Within DFT-r2SCAN, the uranium iron germanide UFe2Ge2 (I4/mmm, tetragonal) is found to have a heat of formation of -0.27 eV atom⁻¹.

Within the study of a defect (r2SCAN, against HSE06's band edges), the point defect Zn_{i} in calcium lutetium oxide CaLu2O4 (Pnma, orthorhombic) is found to have an E_f(defect) at EF = (EV + EC)/2 for the most favorable chemical potentials of 3.13 eV and a midgap interstitial formation energy E_form relative to the elemental phase of 3.13 eV.

Within the study of doping limits (r2SCAN, against HSE06's band edges), Ag2MgSiSe4 (Pc, monoclinic) is found to have an E_pin(p-type) − E_VBM of 0.45 eV and a CBM energy minus n-type Fermi-level pinning energy of 0.89 eV.

Within BEEF-vdW, on RPBE's structures, the (101) surface plane of zirconium aluminum silicide Zr4AlSi (I422, tetragonal) is found to have an E_ads of CO (BEEF-vdW) of -2.89 eV.

The (111) surface plane of V-Co-Rh compound V6CoRh (Pm-3, cubic) was studied in DFT-r2SCAN, where its vacuum work function equals 3.83 eV.

BaAg2O2 (I41/amd) was studied in DFT-r2SCAN, where its rigidity modulus equals 21 GPa and its E equals 57 GPa.

The (010) surface plane of CdSnSbP (Cc, monoclinic) was studied in r2SCAN+rVV10, where its surface energy equals 0.65 J/m^2.

Within DFT-r2SCAN, GdV6Ge6 (P6/mmm) (remark: the magnetic order is undecided) is found to have a net spin moment of 0.53 μ_B/atom.

the Hg-In compound Hg3In (Pm-3m, cubic) was studied in DFT-r2SCAN, where its heat of formation equals 0.00 eV atom⁻¹.

the barium vanadium oxide Ba12V4O19 (P4/m, tetragonal) was studied in DFT-r2SCAN, where its mass per unit volume equals 5.70 g/cc, its energy relative to competing phases equals 16 meV atom⁻¹, its cohesive energy of the solid equals 5.65 eV atom⁻¹ and its electronic DOS g(EF) equals 0.28 per eV per atom.

Within r2SCAN+U+rVV10, the (110) surface plane of rutile (TiO2) is found to have an ionization energy of 7.59 eV. Experimentally, it has an ionisation energy of 8.2 eV ((110) face).

Within DFT-HSE06, Ca2SiO4 (Imma) is found to have a calculated direct gap Eg^dir of 5.64 eV.